Calculated properties

| compound | symmetry | case | functional | remark | cell volume per atom [Å3/atom] | measured |
|---|---|---|---|---|---|---|
| HfWZr₂Si₄ | Pmm2 | - | PBEsol | - | 16.8 | - |
| CdCu₂ZnO₄ | Imm2 | - | r²SCAN+rVV10 | - | 12.5 | - |
| C3H12GaN | R3m | at 6 GPa | HSE06+D3 | - | 7.1 | C3H12GaN (R3m) at ambient pressure: volume 9.78 Å³/atom (150 K, diffraction) |
| InSnGaF₆ | P3 | - | LDA | - | 14.1 | - |
| SiP₄Se₇ | P3̄m1 | - | r²SCAN+rVV10 | - | 20.7 | - |
| Tl₂PbBr₄ | C2/m | -1.2% uniaxial deformation along [100] | PET-OMAD-S (machine-learned potential) | - | 34.8 | - |
| VAu₂ | Cmcm | -4.5% uniaxial deformation along [100] | PET-OMat-S (machine-learned potential) | doubtful | 16.5 | unstrained VAu2 (Cmcm): volume 15.93 Å³/atom (diffraction) |
| Pd₃Ni₃Ag₂AuIn₆ | R3 | - | HSE06 | - | 18.2 | - |
| famatinite Cu₃SbS₄ | I4̄2m | +0.5% uniaxial deformation along [001] | r2SCAN | - | 19.4 | unstrained Cu3SbS4 (I-42m): volume 19.49 Å³/atom (diffraction) |
| C32H34N2O2S2 | P-1 | at 1.5 GPa | HSE06+D3(BJ) | doubtful: the cell isn't fully relaxed | 8.2 | C32H34N2O2S2 (P-1) at ambient pressure: volume 9.44 Å³/atom (173 K, diffraction) |
| Fe₅Ga | P4/mmm | - | PET-OMat-S (machine-learned potential) | - | 11.9 | - |
| CsCl-type NiTi | - | - | LDA | - | 12.7 | NiTi (P21/m): volume 13.68 Å³/atom (diffraction) |
| Lu₆In₂O | Fm3̄m | +1% (001) biaxial strain | PET-MAD-S 1.6 (machine-learned potential) | - | 23.1 | - |
| CaRuPb2O6 | R3 | R3 order with 71% unlike pairs | MACE-MPA-0 (machine-learned potential) | - | 14.8 | - |
| Sr₂AuBiO₆ | C2/m | - | PBEsol | - | 15.1 | - |
| AuAlSiSe₄ | I4̄ | - | HISS | - | 24.0 | - |
| Na2OsCl6 | R-3 | -1.5% biaxial strain in the (0001) plane | rVV10 | - | 23.0 | - |
| Li4Zn3 | R-3m | started as C2/m | PBEsol | - | 14.3 | - |
| Sn6Ge7Pb3 | Pm | at 1 GPa | PBEsol | - | 29.7 | - |
| Co₄Ru₅ | I4/mmm | +1% uniaxial deformation along [110] | PET-MAD-S 1.6 (machine-learned potential) | - | 12.1 | - |
| BaAu3Ga | I4mm | - | MACE-MPA-0 (machine-learned potential) | - | 24.4 | - |
| TiCoCuNi | F4̄3m | - | EAM (force field) | - | 12.9 | - |
| InAl₄As₄Sb | R3m | - | r2SCAN | - | 25.2 | - |
| Mg₇Zn | P6̄m2 | +0.5% uniaxial deformation along [11̄00] | HSE06 | - | 21.6 | - |
| Ba₂TcSe₄ | I4/mmm | -1.2% (100) biaxial strain | r2SCAN | - | 27.8 | - |
| Ni₂Te₃ | R3̄ | - | r2SCAN | - | 21.3 | - |
| NaLuTe₂ | P6₃/mmc | - | r²SCAN+SOC | - | 31.2 | - |
| Sr4Pd2Au | R3m | R3m order with 50% unlike pairs | PET-OMat-S (machine-learned potential) | - | 31.1 | - |
| Mg2Cd2HgTe5 | Cm | -2% biaxial strain in the (001) plane | r2SCAN | - | 34.1 | - |
| LaCuGe | P-6m2 | +0.75% biaxial strain in the (0001) plane | MACE-MPA-0 (machine-learned potential) | - | 22.7 | - |
| RuRh₄Ni₅ | P3m1 | +0.75% (0001) biaxial strain | r2SCAN | - | 12.5 | - |
| Cu₂ZnSi₂ | C2/m | -1% (001) biaxial strain | HSEsol | - | 14.2 | - |